Task: estimate the PET-OMAD-S (machine-learned potential) result for cubic diamond (carbon) (at p = 4 GPa).
Answer: volume 6 Å³ per atom
Experimentally, C (Fd-3m) at ambient pressure has a volume of 5.67 Å³/atom (323 K, diffraction).

Q: What does GGA-PBEsol give for sodium hydride (NaH) (Fm-3m) (at p = 12 GPa)?
A: The computed band gap is 4.1 eV.